At the r2SCAN level, V substituting for Ni in B2 NiAl (Pm-3m) (1 in 16) shows a lattice constant a of 2.877 Å, a mean distance from the doped site to its 8 nearest neighbours of 2.541 Å and a change in volume per atom of 1.535 %. At the r2SCAN level, LiO$_3$ (Imm2) shows a lattice constant a of 2.727 Å, a lattice constant b of 4.978 Å, a lattice constant c of 5.489 Å, a density of 2.449 g/cm³, a mean distance to the nearest neighbour of 1.531 Å and a shortest distance between two atoms of 1.339 Å. When it is measured, a = 3.053, b = 4.931, c = 5.197 Å (diffraction, on the paper's own axes).